r²SCAN gives Ba₄Cu₂AsP (P2/m) (remark: without LO-TO splitting) a highest phonon wavenumber at q = 0 (without LO–TO splitting) of 196 cm-1.
HSE predicts that NbSi3CGe3 (Pmm2) (remark: without LO-TO splitting) has a highest phonon wavenumber at q = 0 (without LO–TO splitting) of 652 cm-1.
GGA-PBEsol predicts that Ba2CaZn3O3S3 (R3) (-4.5% biaxial strain in the (0001) plane, other dimensions held) (remark: without LO-TO splitting) has a highest phonon wavenumber at q = 0 (without LO–TO splitting) of 579 cm-1.
MACE-MPA-0 (machine-learned potential) predicts that TiPtCuAl (F-43m) (remark: without LO-TO splitting) has a highest phonon wavenumber at q = 0 (without LO–TO splitting) of 267 cm-1.
EAM (force field) gives NiAgCu₃ (Imm2) (remark: without LO-TO splitting) a highest phonon wavenumber at q = 0 (without LO–TO splitting) of 257 cm-1.
SOGGA gives MgCdO₂ (R3m) (P = 4 GPa) (remark: without LO-TO splitting) a highest phonon wavenumber at q = 0 (without LO–TO splitting) of 590 cm-1.
r²SCAN gives ScAl3N4 (Amm2) (remark: without LO-TO splitting) a highest phonon wavenumber at q = 0 (without LO–TO splitting) of 742 cm-1.
GGA-PBEsol gives AuNO₃ (R-3c) (remark: without LO-TO splitting) a highest phonon wavenumber at q = 0 (without LO–TO splitting) of 1217 cm-1.
PET-OMat-S+D3(BJ) (machine-learned potential) predicts that AgZn2GaSe4 (I-42m) (+2.4% uniaxial strain along [110], other dimensions held) (remark: without LO-TO splitting) has a highest phonon wavenumber at q = 0 (without LO–TO splitting) of 239 cm-1.
PET-OMat-S (machine-learned potential) gives CdPbSeTe (P3m1) (remark: without LO-TO splitting) a highest phonon wavenumber at q = 0 (without LO–TO splitting) of 146 cm-1.
As measured, Si (P63/mmc) has a highest zone-centre phonon of 516 cm⁻¹ (4-layer polytype, powder, Raman at room temperature). PET-MAD-S 1.6 (machine-learned potential) predicts that hexagonal diamond silicon (remark: without LO-TO splitting) has a highest phonon wavenumber at q = 0 (without LO–TO splitting) of 510 cm-1.
r²SCAN gives YPd (Cmcm) (-1.2% [010] uniaxial strain) (remark: without LO-TO splitting) a highest phonon wavenumber at q = 0 (without LO–TO splitting) of 174 cm-1.